First-principles data

rhombohedral copper antimony disulphide in R3m, rhombohedral, on the lattice of CuSbSe2 | DFT-PBE | computed smallest direct gap: 0.848 eV; vs measured: unstrained CuSbS2 (orthorhombic chalcostibite, Pnma): smallest direct gap = 1.41 eV (powder, UV-VIS-NIR diffuse reflectance)
monoclinic TiRu₃O₈ in P2/m, monoclinic | GFN1-xTB (tight binding) | volume: 10.2 Å³ per atom
tetragonal RhCuAl₂ in P4mm, tetragonal, -2% biaxial strain in the (001) plane | DFT-PBE | volume: 13.7 Å³ per atom
FeNi5 in P-3m1, at 2 GPa | PET-OMat-S (machine-learned potential) | volume: 10.8 Å³ per atom
vysotskite (PdS) in P42/m, at 3 GPa | DFT-r2SCAN | change in volume: -2.233 %
rhombohedral AgBiO₂ in R3̄m, rhombohedral | SevenNet-0 (machine-learned potential) | lowest optical phonon at the zone centre (negative if imaginary): 43.38 cm⁻¹
rhombohedral nitrate of potash in R3m, rhombohedral | LAK (remark: doubtful: it relaxed to a cell whose proportions differ from the given one's by over 8%) | volume: 14.1 Å³ per atom; vs measured: volume = 15.04 Å³/atom (123 K, diffraction)
tetragonal lead zirconium oxide in P4mm, tetragonal, +3.6% biaxial strain in the (100) plane, other dimensions held | rVV10 | computed smallest direct gap: 2.588 eV
PtIn2 in Fm-3m, +1% biaxial strain in the (001) plane | PET-OMat-S (machine-learned potential) | volume: 22.7 Å³ per atom; vs measured: unstrained PtIn2 (Fm-3m): volume = 21.37 Å³/atom (diffraction)
L10 NiCu in P4/mmm, -2.4% biaxial strain in the (001) plane | DFT-PBEsol | strain normal to the (001) plane: 3.107 %
hcp technetium, -1.2% uniaxial strain along [1-100] | DFT-r2SCAN | volume: 14.2 Å³ per atom; vs measured: unstrained Tc (P63/mmc): volume = 14.30 Å³/atom (diffraction)
hexagonal MoRu₃ in P6̄m2, hexagonal | DFT-PBEsol | volume: 13.8 Å³ per atom
10H-zinc(II) sulfide, -1.6% biaxial strain in the (0001) plane | DFT (LDA) | electron effective mass: 0.17 electron masses; vs measured: unstrained ZnS (phase not stated): electron mass = 0.28 m_e (at Γ)
orthorhombic ZrTi₇Si₈ in Amm2, orthorhombic | DFT-r2SCAN | density of states within about 0.4 eV of the Fermi level: 0.520 states/eV per atom
monoclinic Ge₃Si₃N₈ in Pm, monoclinic | DFT-PBEsol | volume: 11.4 Å³ per atom
tetragonal La₃ScAl₂O₉ in P4/mmm, tetragonal | DFT-PBEsol (remark: doubtful: it includes the strain energy of another functional's geometry) | formation energy: -3.50 eV per atom
Na2TaNbO6 in R3, +2% biaxial strain in the (0001) plane | GLLB-SC (remark: doubtful) | hole mass (harmonic mean over directions): 3.426 m_e
TiSnF₈, 2D sheet, -2% biaxial strain in its plane | DFT-PBE | computed smallest direct gap: 4.019 eV
tetragonal Ta₂Nb₂CN₃ in P4/mmm, tetragonal, at 8 GPa | revTPSS | density of states within about 0.2 eV of the Fermi level: 0.453 states/eV per atom
trigonal HfZr₃Mo₂N₆ in P3̄m1, trigonal | DFT-PBE (remark: doubtful: it includes the strain energy of another functional's geometry) | formation energy: -1.04 eV per atom
TiRu2Al in P4/mmm, +3% uniaxial strain along [001] | SevenNet-0 (machine-learned potential) | volume: 14.3 Å³ per atom
Ba3LaPb2 in Immm | DFT-r2SCAN | formation energy: -0.61 eV per atom
orthorhombic TiTaNbMo₃ in Cmm2, orthorhombic | DFT (LDA) | computed band gap: 0.00 eV
trigonal Na₄Ti₃Mn₂O₁₂ in P3̄, trigonal | PBE+U | lattice constant a: 5.315 Å | lattice constant c: 9.519 Å
rhombohedral InBGaAl₂As₅ in R3m, rhombohedral | PET-OMAD-S (machine-learned potential) (remark: without LO-TO splitting) | highest zone-center phonon: 614 cm⁻¹
arsenic, 2D sheet | rev-vdW-DF2 | mean in-plane Young's modulus of the sheet: 52.18 N/m
orthorhombic tantalum(V) oxide in Pmmn, orthorhombic, +1.5% uniaxial strain along [010] | PET-OMAD-S (machine-learned potential) (remark: doubtful) | energy relative to the unstrained cell: 2.338 meV/atom | uniaxial stress, positive in tension: 3.672 GPa
2H-MoSe2 in P63/mmc | rev-vdW-DF2 | density: 6.863 g/cm³ | mean distance to the nearest neighbour: 2.533 Å | lattice constant a: 3.299 Å | lattice constant c: 13.04 Å | mean distance from the Se site to its 3 nearest neighbours: 2.533 Å; vs measured: density = 6.9 g/cm³ (hexagonal, 298 K), a = 3.288 Å (2H)
PbSi2CGe2 in P3m1 | DFT-r2SCAN | computed band gap: 0.00 eV
trigonal LaSc₂N₃ in P3̄m1, trigonal | DFT-PBE | volume: 13.7 Å³ per atom
tetragonal Ba₂ZrTiO₆ in P4/mmm, tetragonal, +3.6% shear strain between [100] and [001] | DFT-PBEsol | computed smallest direct gap: 1.920 eV
zincblende cadmium(II) telluride, +1.2% uniaxial strain along [001] | AM05 | energy relative to the unstrained cell: 0.340 meV/atom | uniaxial stress, positive in tension: 0.311 GPa